Calculated properties

crystal & symmetry & system & theory & result & observed \\
\hline
SrGe$_4$O$_9$ & C2 & - & HSE & calculated direct gap E$_g$,dir 5.037 eV; polycrystalline shear modulus in the Voigt-Reuss-Hill approximation 57.15 GPa; aggregate Young's modulus Y (VRH) 148.8 GPa; isotropic Poisson ratio (VRH) 0.302; isotropic aggregate V$_P$ 6.390 km/s; aggregate shear-wave velocity V$_S$ 3.405 km/s & - \\
ordered Ge$_{0.25}$Si$_{0.75}$ & P$\bar{3}$m1 & - & SG4 & calculated direct gap E$_g$,dir 0.613 eV & - \\
RbLiMgS$_2$ & I$\bar{4}$m2 & using the KLiMgS$_2$ cell parameters & r²SCAN & calculated direct gap E$_g$,dir 4.213 eV & - \\
gallium vanadate & Cmcm & using the AlVO$_4$ cell parameters & mBJ & calculated direct gap E$_g$,dir 3.905 eV & - \\
KLiMgTe$_2$ & I$\bar{4}$m2 & - & QSGW & calculated direct gap E$_g$,dir 4.149 eV & - \\
Fr2CuAgTiTe4 & C222 & - & HISS+SOC & calculated direct gap E$_g$,dir 2.361 eV & - \\
rhombohedral HgSc4As4Se & R3m, #160 & - & mTASK & calculated direct gap E$_g$,dir 2.296 eV & - \\
RbCdP & P4/nmm & on the lattice of KCdP & LDA (VWN) & calculated direct gap E$_g$,dir 0.509 eV & - \\
BSi$_2$As & I$\bar{4}$2d & - & r²SCAN0 & calculated direct gap E$_g$,dir 1.396 eV & - \\
YWN3 & P21/m & - & DFT-LDA & calculated direct gap E$_g$,dir 1.363 eV & - \\
LiBeSb & P6$_3$mc & - & TASK & calculated direct gap E$_g$,dir 2.127 eV & - \\
Cs2SnCl2I2 & I4/mmm & - & HSE & calculated direct gap E$_g$,dir 2.090 eV & optical gap = 2.62 eV \\